Simulation summary

rhombohedral ordered Sc0.5Al0.5N [R-3m]
functional: DFT (PBE)
atomic volume: 10.0 Å³/atom

tetragonal B2NAs [P-4m2], -1% biaxial strain in the (100) plane
functional: DFT (PBEsol)
atomic volume: 9.3 Å³/atom

hexagonal LaAlO3 [P-6m2]
functional: DFT (r2SCAN)
theoretical band gap: 2.02 eV
experiment: LaAlO3 (perovskite): band gap = 5.6 eV (d-state bandgap)

hexagonal YSeH [P-6m2]
functional: DFT (r2SCAN)
theoretical direct band gap: 2.352 eV

hexagonal ordered Ta0.5Nb0.5P [P-6m2]
functional: DFT (r2SCAN)
elastic constant C13: 150.4 GPa
elastic constant C33: 432.7 GPa
elastic constant C44: 195.5 GPa
νH: 0.241
longitudinal acoustic velocity (polycrystalline average): 6.491 km/s
polycrystalline transverse sound velocity: 3.791 km/s

hexagonal close-packed Y, +1.5% biaxial strain in the (0001) plane
functional: DFT (PBEsol)
lowest zone-center optical phonon frequency (negative if imaginary): 93.26 cm⁻¹
phonon-limited electrical resistivity ρc at 300 K: 27.57 μΩ·cm
electron-phonon interaction constant lambda: 0.592
electronic mean free path at T = 300 K: 2.491 nm
experiment: unstrained Y (α, P63/mmc): electron–phonon coupling constant = 0.3; unstrained Y (α, hcp, P63/mmc): resistivity = 35 μΩ cm (along c, 298 K)

CdI2-type ZnH2O2
functional: r2SCAN+D3(BJ)
atomic volume: 7.9 Å³/atom
experiment: ZnH2O2 (P212121): volume = 10.65 Å³/atom (5 K, diffraction)

MgCdTe2 [P-4m2]
functional: PET-OMAD-S (machine-learned potential)
polycrystalline transverse sound velocity: 1.519 km/s
θD from elastic constants: 157.6 K

tetragonal Co2HfSi2 [I4/mmm]
functional: DFT (LDA)
atomic volume: 12.7 Å³/atom

rhombohedral NaTaN2 [R-3m], -2.4% biaxial strain in the (11-20) plane
functional: DFT (r2SCAN)
theoretical band gap: 1.41 eV

hexagonal AuCd [P63/mmc]
functional: DFT (PBE)
DOS within ~0.2 eV of EF: 0.265 states/eV per atom
average Fermi velocity: 11.29 10⁵ m/s

tetragonal TaWGe4 [P4/mmm]
functional: RPBE
DOS within ~0.2 eV of EF: 0.309 states/eV per atom

rhombohedral ordered In0.5Al0.5N [R3m], -1.5% biaxial strain in the (0001) plane
functional: PBEsol on HSE06 bands with spin–orbit coupling
electron mobility averaged over all directions at 300 K: 1061 cm² V⁻¹ s⁻¹
mean electron mobility in the plane of strain at 300 K: 932.4 cm² V⁻¹ s⁻¹
electron mobility μe normal to the strain plane at 300 K: 1317 cm² V⁻¹ s⁻¹
μp at 300 K (isotropic average): 42.76 cm² V⁻¹ s⁻¹
average μh in the strain plane at 300 K: 58.45 cm² V⁻¹ s⁻¹
hole mobility μ⊥ at 300 K (perpendicular to the strain plane): 11.37 cm² V⁻¹ s⁻¹

monoclinic Cs2KLa3S6 [C2/m]
functional: DFT (PBEsol)
heat of formation: -1.90 eV atom⁻¹

tetragonal Pb [I41/amd]
functional: DFT (PBEsol)
DOS within ~0.2 eV of EF: 0.599 states/eV per atom

NiAs-type MgSe [P63/mmc]
functional: DFT (PBEsol)
atomic volume: 20.3 Å³/atom